DFT results

[an optimally tuned hybrid with spin-orbit coupling] Th₃SbN₃ (C2/m, #12): computed band gap = 1.20 eV
[HSE06] Al₃GaTe₅ (R32, #155): computed band gap = 1.65 eV
[HSE06] TaTiGdO₆ (P2₁/c, #14): computed band gap = 5.18 eV
[G0W0 with spin-orbit coupling] trirutile Ta₂ZnO₆: computed band gap = 4.77 eV [experiment: Ta2ZnO6 (Pbcn): band gap = 4.36 eV]
[HSEsol] SrCuSF (P4/nmm): computed band gap = 2.90 eV [experiment: band gap = 3.1 eV]
[PBE0] Lu2Mg3O6 (C2/m): computed band gap = 6.50 eV
[r²SCAN+rVV10] ordered In₀.₈₇₅Ga₀.₁₂₅S (Pm, #6): computed band gap = 1.59 eV
[r²SCANh] PdSb₃₂O₄₇ (P1, #1): computed band gap = 2.39 eV